First-principles data

Formula  Symmetry  Case  Functional  V/N [Å3/atom]  observed
Zn2SeTe  P3m1  -  LDA  24.1  -
Na4Br3Cl  Pm-3m  -  LDA  23.4  -
α-Sn  Fd-3m  +1.6% uniaxial strain along [001]  PBE  36.9  unstrained Sn (Fd-3m): volume 34.19 Å³/atom (diffraction)
Li3NbS2Te2  Cmm2  -  PBEsol  25.8  -